Task: estimate the r2SCAN result for Zr2WN2 (P4/nmm).
Answer: bulk modulus 270 GPa

Task: estimate the r2SCAN result for BaZn2N2 (I41/amd).
Answer: bulk modulus 68 GPa

Q: What does r2SCAN+rVV10 give for Be3P2 (Pmma)?
A: The bulk modulus is 99 GPa.

Task: estimate the r2SCAN result for NaZnSnAs (P212121).
Answer: bulk modulus 47 GPa

Task: estimate the PBEsol result for Mo4Ga3Al17 (C2).
Answer: bulk modulus 126 GPa

In the lab, CaV2O6 (C2/m) shows a bulk modulus of 49.1 GPa (powder, high-pressure synchrotron X-ray diffraction).
Q: What does r2SCAN+U give for CaV2O6 (C2/m)?
A: The bulk modulus is 68 GPa.

Task: estimate the r2SCAN+rVV10 result for RuI2 (P-3m1).
Answer: bulk modulus 33 GPa

Q: What does r2SCAN give for Li2IrAg (Fm-3m)?
A: The bulk modulus is 90 GPa.

Task: estimate the r2SCAN+U result for Lu2Cu6ScIn3O12 (P-31m).
Answer: bulk modulus 138 GPa

Task: estimate the r2SCAN result for K2Na9LiAl2As6 (P1).
Answer: bulk modulus 25 GPa

Q: What does r2SCAN give for Zn2AsP (Pca21)?
A: The bulk modulus is 79 GPa.

Q: What does r2SCAN give for TaOBr3 (C2/m)?
A: The bulk modulus is 17 GPa.

Q: What does r2SCAN give for KBe2AlO4 (P-3m1)?
A: The bulk modulus is 170 GPa.

Task: estimate the r2SCAN+U result for TbBiV2W2O12 (Pc).
Answer: bulk modulus 148 GPa

Task: estimate the r2SCAN+U result for V3MoO6 (R3).
Answer: bulk modulus 216 GPa

Task: estimate the r2SCAN result for Rb5AlO4 (Pnma).
Answer: bulk modulus 30 GPa

Task: estimate the r2SCAN+rVV10 result for K2Hg2CdS4 (Pbcn).
Answer: bulk modulus 30 GPa

Q: What does r2SCAN give for WRe2B (Cmcm)?
A: The bulk modulus is 378 GPa.

Task: estimate the r2SCAN+rVV10 result for As2O2S (P1).
Answer: bulk modulus 12 GPa

Q: What does r2SCAN give for TlO (R-3m)?
A: The bulk modulus is 92 GPa.

Q: What does r2SCAN give for NaC6 (R-3m)?
A: The bulk modulus is 127 GPa.

Q: What does r2SCAN give for ZrMo2N4 (Cc)?
A: The bulk modulus is 259 GPa.

Experimentally, Cu2O (Cu2O type, Pn-3m) has a bulk modulus of 111.96 GPa (adiabatic, Hill average from single-crystal elastic constants, ultrasonic pulse).
Task: estimate the r2SCAN+U result for Cu2O (C2/m).
Answer: bulk modulus 89 GPa

Task: estimate the r2SCAN+U result for Cr4Ti5GeO18 (P1).
Answer: bulk modulus 204 GPa

Task: estimate the r2SCAN+rVV10 result for (NO)(PF6) (I213).
Answer: bulk modulus 30 GPa

Task: estimate the r2SCAN result for MgPo (Fm-3m).
Answer: bulk modulus 43 GPa

Task: estimate the r2SCAN+rVV10 result for Mg2Ga2SeS4 (P-3m1).
Answer: bulk modulus 46 GPa

Experiment gives CuCrO2 (delafossite, rhombohedral, R-3m) a bulk modulus of 156 GPa (powder, high-pressure XRD).
Q: What does r2SCAN+U give for 2H-CuCrO2?
A: The bulk modulus is 170 GPa.

Q: What does PBEsol give for FeIrSb5Te (C2/m)?
A: The bulk modulus is 101 GPa.

Q: What does r2SCAN give for Zr6Ti2Re (C2/m)?
A: The bulk modulus is 104 GPa.

Q: What does r2SCAN give for Sr21La6O26 (Imm2)?
A: The bulk modulus is 92 GPa.

Q: What does r2SCAN give for delta′-LiAl3?
A: The bulk modulus is 70 GPa.